First-principles data

CF4 (No. 15) was studied in PET-MAD-S 1.6+D3(BJ) (machine-learned potential), where its volume per atom equals 12 Å3/atom. In experiments on it, the volume is 13.32 Å³/atom (diffraction).
Within DFT (r2SCAN), Fe6In2SnSb (No. 187) (no spin) is found to have a volume per atom of 15 Å3/atom.
Fe2Pt3Pd7 (No. 12) was studied in r2SCAN+rVV10, where its volume per atom equals 14 Å3/atom.
orthorhombic perovskite CaZrO3 was studied in MS0, where its volume per atom equals 13 Å3/atom. In the lab, it shows a volume of 12.87 Å³/atom (diffraction).
B2 YbZn (Pm-3m) was studied in MS0, where its volume per atom equals 22 Å3/atom. Experimentally, it has a volume of 23.90 Å³/atom (diffraction).
Within GFN1-xTB (tight binding), Sn4GeSi3 (No. 156) (at 1 GPa) is found to have a volume per atom of 26 Å3/atom.
cooperite (PtS) was studied in WC, where its volume per atom equals 18 Å3/atom. In the lab, it shows a volume of 18.36 Å³/atom (diffraction).
Within DFT (r2SCAN), FeIn2S4 (No. 82) (-0.5% biaxial strain in the (110) plane) is found to have a volume per atom of 24 Å3/atom.
LaNiO2 (No. 123) (at 10 GPa) was studied in DFT-PBEsol (remark: doubtful), where its volume per atom equals 12 Å3/atom.
NbCrTi4Si2C8 (No. 6) was studied in hybrid DFT (HSE06), where its volume per atom equals 12 Å3/atom.
Within DFT-PBEsol, Zn3N2 (No. 69) (-2.4% uniaxial strain along [001]) (remark: doubtful: it relaxed to a cell whose proportions differ from the given one's by over 8%) is found to have a volume per atom of 11 Å3/atom.
Within DFT (r2SCAN), AlB2NSb2 (No. 156) is found to have a volume per atom of 16 Å3/atom.